Compound; Space group; Method; Result; experiment
CaAl2(NH2)8; Pc; r2SCAN+rVV10 shifted to the HSE06 gap; "energy at which direct absorption first reaches 1 per micrometre 5.05 eV; calculated blueshift of the absorption onset from the bandgap 0.25 eV; energy at which direct absorption first reaches 10 per micrometre 6.42 eV; absorption coefficient at 589 nm from direct transitions 0.00 per μm; ideal solar cell efficiency η (thickness L = 0.5 μm, direct absorption) 0.0 %"; -
BiFeO(AsO4); P-1; r2SCAN+U; "conduction-band density-of-states effective mass 1.9 m_e; conduction band effective density of states Nc at 300 K 6.7e+19 per cm³; energy of the next same-spin conduction band above the lowest conduction band 0.20 eV; hole DOS mass mdh 24 m_e; valence band effective density of states Nv at 300 K 2.9e+21 per cm³; splitting between the top valence band and the next same-spin band 0.00 eV"; -
L21 Co2TiSi; -; r2SCAN + SOC; spin magnetisation 0.50 T; saturation moment per atom 0.4725 μB (polycrystal, 2 K, SQUID-VSM saturation magnetization)
Hf3Ti3In2; Immm; r2SCAN meta-GGA; "number of 5p electrons per indium atom in filled states 2.4; occupied In 5p band center relative to the Fermi level -3.09 eV"; -